Calculated properties

Within r2SCAN meta-GGA, a (010)-oriented surface of costibite cobalt antimony sulfide (space group Pmn2$_1$) (film thickness 9.6 Å) (remark: doubtful) is found to have an average DOS within approximately ±0.2 eV of the Fermi level of 0.243 states/eV per atom. Within DFT (PBE), Au$_3$In$_2$Sb (space group C2/m) is found to have an average DOS within approximately ±0.2 eV of the Fermi level of 0.349 states/eV per atom. Within PBE+D3(BJ), a nanosheet of PtTe (space group R-3m) (2-layer slab) is found to have an average DOS within approximately ±0.2 eV of the Fermi level of 0.463 states/eV per atom. Within DFT-LDA, L10 CoNi is found to have an average DOS within approximately ±0.2 eV of the Fermi level of 1.161 states/eV per atom, an average electron speed at the Fermi level of 3.213 10⁵ m/s, a DOS spin polarization near E$_F$ of -71.91 % and a max. atomic spin moment m$_s$ of 1.641 μB. In experiments on CoNi (alloy, Fm-3m), the ordered moment is 1.8 μB (for Co, neutron diffuse scattering). Within rev-vdW-DF2, a nanosheet of CuSnS$_2$ (space group P4mm) (1L) (remark: doubtful) is found to have an average DOS within approximately ±0.2 eV of the Fermi level of 0.264 states/eV per atom. TiZrNTe$_2$ (space group R3m) was studied in PBE+D3(BJ), where its average DOS within approximately ±0.2 eV of the Fermi level equals 0.400 states/eV per atom, its shear modulus (VRH average) equals 23.80 GPa, its isotropic Young's modulus in the Voigt–Reuss–Hill (VRH) scheme equals 63.47 GPa, its elastic stiffness coefficient c$_{11}$ equals 150.0 GPa, its elastic stiffness coefficient c$_{12}$ equals 87.13 GPa and its elastic stiffness coefficient c$_{13}$ equals 23.08 GPa. Within DFT (PBEsol), a (100)-oriented surface of WMo (space group Cmmm) (film thickness 9.4 Å) is found to have an average DOS within approximately ±0.2 eV of the Fermi level of 1.008 states/eV per atom. Within r2SCAN+rVV10, Hf$_2$ZrCN$_2$ (space group P-3m1) is found to have an average DOS within approximately ±0.2 eV of the Fermi level of 0.263 states/eV per atom. A (11-20)-oriented surface of ScIn$_3$C$_3$ (space group P-6m2) (film thickness 7.6 Å) was studied in r2SCAN meta-GGA, where its average DOS within approximately ±0.2 eV of the Fermi level equals 0.336 states/eV per atom. RuPt (space group P-6m2) was studied in r2SCAN meta-GGA, where its average DOS within approximately ±0.2 eV of the Fermi level equals 1.327 states/eV per atom and its average electron speed at the Fermi level equals 3.700 10⁵ m/s. germanium diselenide (space group P-3m1) was studied in RPBE+SOC, where its average DOS within approximately ±0.2 eV of the Fermi level equals 0.256 states/eV per atom and its average electron speed at the Fermi level equals 3.199 10⁵ m/s. Within DFT (PBE), a (100)-oriented surface of MnFeNi$_2$ (space group I-4m2) (film thickness 5.2 Å) (remark: not the ground state) is found to have an average DOS within approximately ±0.2 eV of the Fermi level of 1.102 states/eV per atom, a DOS spin polarization near E$_F$ of -26.39 % and a max. atomic spin moment m$_s$ of 3.834 μB. Within DFT (PBEsol), the (0001) surface of hcp Ru (space group P63/mmc) (17.2 Å film) is found to have an average DOS within approximately ±0.2 eV of the Fermi level of 1.007 states/eV per atom. A (001)-oriented surface of Fe$_4$Co (space group C2/c) (film thickness 4.4 Å) was studied in r2SCAN meta-GGA (remark: doubtful), where its average DOS within approximately ±0.2 eV of the Fermi level equals 2.119 states/eV per atom. MoMn (space group Cmmm) was studied in DFT (PBEsol), where its average DOS within approximately ±0.2 eV of the Fermi level equals 0.980 states/eV per atom, its average electron speed at the Fermi level equals 4.217 10⁵ m/s, its DOS spin polarization near E$_F$ equals 39.47 % and its max. atomic spin moment m$_s$ equals 1.644 μB. Within DFT (PBEsol), a (11-20)-oriented surface of C40 tantalum disilicide (film thickness 8.7 Å) is found to have an average DOS within approximately ±0.2 eV of the Fermi level of 0.324 states/eV per atom.